DFT results

Calculations on Be2SSe in P-4m2 with EV93 yield a calculated band-gap energy of 3.09 eV. Calculations on LuCoBN in P4/nmm with r2SCAN+rVV10 yield a calculated band-gap energy of 0.00 eV. Calculations on Sc4Co in I4/m (-0.5% biaxial strain in the (100) plane) with DFT-HSE06 yield a calculated band-gap energy of 0.00 eV. With DD-RSH-CAM, we obtain for TiSiO4 in Cmmm (+1.5% shear strain between [010] and [001]) a calculated band-gap energy of 3.69 eV. Measurements on CuCNS (R3m) find an optical gap of 3.6 eV (β, p-type, absorption edge at 345 nm, diffuse reflectance). Calculations on 3R beta-CuCNS with WC yield a calculated band-gap energy of 2.14 eV. With HSEsol, we obtain for HfNbInAl in P4mm a calculated band-gap energy of 0.00 eV. With HSEsol, we obtain for Ir4PdPt3 in I4/mmm a calculated band-gap energy of 0.00 eV. Calculations on α-AuO2F6 (at 2 GPa) with rVV10 yield a calculated band-gap energy of 0.46 eV. In experiments on unstrained LaRhGe3 (I4mm), the band gap is 0 eV (a metal, no gap). With DFT-HSE06, we obtain for LaRhGe3 in I4mm (on the lattice of LaCoGe3) a calculated band-gap energy of 0.00 eV. With HISS, we obtain for AcAgOSe in P4/nmm (+0.5% biaxial strain in the (110) plane) a calculated band-gap energy of 2.38 eV. With DFT-HSE06, we obtain for Sr3SSe2 in Immm a calculated band-gap energy of 3.16 eV. Calculations on BaInAlGe2 in P3m1 with DFT-HSE06 yield a calculated band-gap energy of 0.00 eV. With DD-RSH-CAM, we obtain for ordered InP0.75As0.25 in P3m1 (+2.4% uniaxial strain along [0001]) a calculated band-gap energy of 0.84 eV. With DFT-r2SCAN, we obtain for Cs2HfBr5I in I4mm (-2% uniaxial strain along [110]) a calculated band-gap energy of 3.09 eV. Calculations on Al4C2SSe in I-4 with DFT-HSE06 yield a calculated band-gap energy of 2.30 eV. With DFT-HSE06, we obtain for Zr3MnO in Pm-3m (-2% uniaxial strain along [110]) a calculated band-gap energy of 0.00 eV. Calculations on ordered Ge0.5Si0.5C in P-4m2 (at 2 GPa) with MGGAC yield a calculated band-gap energy of 2.08 eV. With DD-PBE0, we obtain for Hf2CN4 in P-3m1 (-1% uniaxial strain along [0001]) a calculated band-gap energy of 3.60 eV. Calculations on NbNi in P4/nmm with r2SCAN+rVV10 yield a calculated band-gap energy of 0.00 eV. With DFT-HSE06, we obtain for Au2Cu2SnBi in I4mm a calculated band-gap energy of 0.00 eV. Calculations on Ti2PdN in P63/mmc with HISS yield a calculated band-gap energy of 0.00 eV. With DFT-HSE06, we obtain for Al5As2P3 in R3m (+1.5% biaxial strain in the (0001) plane, other dimensions held) a calculated band-gap energy of 2.05 eV. With HISS, we obtain for HfZrSi in P4/nmm a calculated band-gap energy of 0.00 eV. With DFT-HSE06, we obtain for tetragonal SiS2 in I-42d (+2.25% shear strain between [110] and [001]) a calculated band-gap energy of 4.23 eV. With DFT-HSE06, we obtain for Fr3HF2 in P-3m1 a calculated band-gap energy of 3.55 eV. Calculations on ordered GaP0.8Sb0.2 in Imm2 (-0.5% biaxial strain in the (100) plane) with DD-r2SCANH yield a calculated band-gap energy of 1.48 eV. Calculations on B2 CoSi (+4.5% shear strain between [001] and [110]) with DFT (LDA) yield a calculated band-gap energy of 0.00 eV. With r2SCAN+rVV10, we obtain for SnMoS4 in Cm (+4.5% biaxial strain in the (100) plane) a calculated band-gap energy of 0.00 eV. Calculations on RbSrBi in P4/nmm with WC+SOC yield a calculated band-gap energy of 0.26 eV. Calculations on Hf3S2Se3Te in P3m1 (-1.6% biaxial strain in the (0001) plane) with TASK yield a calculated band-gap energy of 0.00 eV. Experimentally, unstrained NaSn0.5Mn0.5S2 (alloy, trigonal, R-3m) has a band gap of 0.7 eV. Calculations on Na2MnSnS4 in I-4 (+2% biaxial strain in the (001) plane) with PBE0 yield a calculated band-gap energy of 3.67 eV. Calculations on Ga2SiSe in I-42d with r2SCAN+D3(BJ) yield a calculated band-gap energy of 1.39 eV.